First-principles data

| formula | symmetry | case | functional | remark | result | observed |
|---|---|---|---|---|---|---|
| ReNbTe4 | P-6m2 | at 4 GPa | r²SCAN+rVV10 | - | DOS within ~0.2 eV of EF 0.773 states/eV per atom | - |
| InGa2AlO6 | R3 | +1.5% uniaxial strain along [0001] | PBEsol | doubtful | harmonic average of the effective mass of holes over crystal directions 1.593 m0 | - |
| Ta3Si5 | Pmmm | - | optB86b-vdW | doubtful: it includes the strain energy of another functional's geometry | ΔHf -0.2 eV per atom | - |
| beta-Cu2Se | - | - | PBEsol+D3(BJ) | - | average volume per atom 15 A^3/atom | Cu2Se (F-43m): volume = 16.60 Å³/atom (diffraction) |
| half-Heusler ScNiSb | - | - | LDA | - | average volume per atom 18 A^3/atom | - |
| ZrNbN2 | P4/mmm | - | PBEsol | - | average volume per atom 11 A^3/atom | - |
| Zn7S4Se3 | R3m | (0001) in-plane biaxial strain of +2.4%, no out-of-plane cell relaxation | PBEsol | - | mean nearest-neighbour distance 2.384 Å; shortest Se–neighbor distance in the first coordination shell 2.444 Å; maximum first-shell bond length around selenium 2.466 Å | - |
| ordered Cd0.2Zn0.8O | Cm | - | MACE-MPA-0 (machine-learned potential) | without LO-TO splitting | maximum zone-center phonon frequency (no LO-TO splitting) 511 cm-1 | - |
| ordered Ge0.5Si0.5O2 | Cmmm | +1.2% [001] uniaxial strain | MACE-MPA-0 (machine-learned potential) | without LO-TO splitting | maximum zone-center phonon frequency (no LO-TO splitting) 856 cm-1 | - |
| ordered In0.5Ga0.5Se | Pmn21 | - | WC | - | calculated minimum direct band gap 1.018 eV | - |
| ordered Ga0.25Al0.75N | Pm | ordered Pm structure with 33% unlike-atom pairs | PBE | - | ΔHf -1.2 eV per atom | - |
| ZnS | P6222 | - | PET-OMAD-S (machine-learned potential) | without LO-TO splitting | maximum zone-center phonon frequency (no LO-TO splitting) 332 cm-1 | ZnS (F-43m): highest zone-centre phonon = 277.5 cm⁻¹ (16 K, Raman scattering) |
| ilmenite-type CoTiO3 | - | under biaxial strain of -1.5% in the (10-10) plane | MACE-MPA-0 (machine-learned potential) | - | average volume per atom 10 A^3/atom | unstrained CoTiO3 (R-3): volume = 10.27 Å³/atom (diffraction) |
| CsH2PO4 | P21/m | under biaxial strain of +1.5% in the (001) plane | revPBE+D3(BJ) | - | average electron effective mass 0.48 m0 | - |
| In2AsN | P-4m2 | under biaxial strain of -2% in the (001) plane | PBE+D3(BJ) | - | mean carrier speed at the Fermi energy 3.087 10⁵ m/s | - |
| KScZr2O6 | Amm2 | constrained to the KScTi2O6 lattice | HSE06+D3(BJ) | - | calculated minimum direct band gap 5.727 eV | - |